PBE0@PBE gives SnSi<sub>2</sub>O<sub>6</sub> (No. 21) (cell parameters taken from GeSi<sub>2</sub>O<sub>6</sub>) a calculated band gap of 5.97 eV.
r²SCAN+rVV10 gives Sr3Pb3Nb4S16 (C2/m) a calculated band gap of 1.80 eV.
As measured, CdO (Fm-3m) has a band gap of 0.8 eV. HSE06 predicts that wurtzite CdO has a calculated band gap of 1.12 eV.
WC gives CoAgAl<sub>2</sub> (No. 123) (under biaxial strain of -2% in the (001) plane) a calculated band gap of 0.00 eV.
HSE06 predicts that La2Zr2O7 (Fd-3m) has a calculated band gap of 5.53 eV.
PBEsol predicts that ZrSi2O6 (C222) (+4.5% biaxial strain in the (010) plane, other dimensions held) has a calculated band gap of 4.57 eV.
HSE06@PBE predicts that WMo<sub>3</sub>Te<sub>8</sub> (No. 25) (-1% [100] uniaxial strain) has a calculated band gap of 1.12 eV.
LAK gives SrAl<sub>2</sub>HfO<sub>6</sub> (No. 44) a calculated band gap of 4.74 eV.
PBE gives a freestanding sheet of Sc<sub>2</sub>Ge<sub>2</sub>Se<sub>5</sub> a calculated band gap of 0.83 eV.
MS2 predicts that La<sub>2</sub>TiMnO<sub>6</sub> (No. 225) has a calculated band gap of 0.00 eV.
PBEsol predicts that wurtzite SnC has a calculated band gap of 0.97 eV.
When LaAlO3 (perovskite) is measured, the band gap is 5.6 eV (d-state bandgap). GW (G₀W₀@PBE) gives cubic LaAlO<sub>3</sub> a calculated band gap of 4.61 eV.
HSEsol predicts that BaSrO2 (R-3m) (-1.5% biaxial strain in the (0001) plane) has a calculated band gap of 3.91 eV.
LAK predicts that Ge has a calculated band gap of 0.18 eV.
In the lab, Cd0.5Zn0.5S0.5Se0.5 (wurtzite, P63mc) shows a band gap of 2.45 eV (film, 300 K, optical transmission). GW (G₀W₀@PBE) predicts that CdZnSSe (No. 156) (under biaxial strain of -2.25% in the (0001) plane) has a calculated band gap of 1.55 eV.
r2SCAN predicts that NbW<sub>2</sub>Ge<sub>3</sub>Si<sub>3</sub> (No. 107) has a calculated band gap of 0.00 eV.
PBE predicts that Cu<sub>2</sub>TlTe<sub>2</sub> (No. 139) (cell parameters taken from Cu<sub>2</sub>TlSe<sub>2</sub>) has a calculated band gap of 0.00 eV.
PBE0@PBE gives HgZn<sub>3</sub>Se<sub>2</sub>Te<sub>2</sub> (No. 25) (under uniaxial strain of +1.5% in the [100] direction, other dimensions fixed) a calculated band gap of 1.92 eV.
In experiments on unstrained La2Sn2O7 (pyrochlore, Fd-3m), the band gap is 4.3 eV. HSE06@PBE predicts that La<sub>2</sub>Sn<sub>2</sub>O<sub>7</sub> (No. 227) (cell parameters taken from La<sub>2</sub>Pt<sub>2</sub>O<sub>7</sub>) has a calculated band gap of 4.99 eV.
In experiments on unstrained Ga2O3 (α, corundum, R-3c), the band gap is 5.1 eV. optB88-vdW predicts that alpha-Ga<sub>2</sub>O<sub>3</sub> (No. 167) (under biaxial strain of -3% in the (0001) plane) has a calculated band gap of 3.06 eV.
In experiments on SrHfO3 (Pm-3m), the band gap is 6.1 eV (cubic perovskite). PBEsol gives cubic SrHfO<sub>3</sub> a calculated band gap of 3.64 eV.
Experiment gives unstrained MoAl2 (phase not stated) a band gap of 0 eV (metallic, no gap). LDA gives MoAl<sub>2</sub> (No. 123) (under biaxial strain of -0.75% in the (001) plane) a calculated band gap of 0.00 eV.
Experiment gives unstrained KFe2As2 (I4/mmm) a band gap of 0 eV (a metal, no gap). PBE gives KFe<sub>2</sub>As<sub>2</sub> (No. 139) (+1% [100] uniaxial strain) a calculated band gap of 0.00 eV.
In experiments on ZrAl (Cmcm), the band gap is 0 eV (metallic, no gap). PBEsol+SOC predicts that ZrAl (No. 123) has a calculated band gap of 0.00 eV.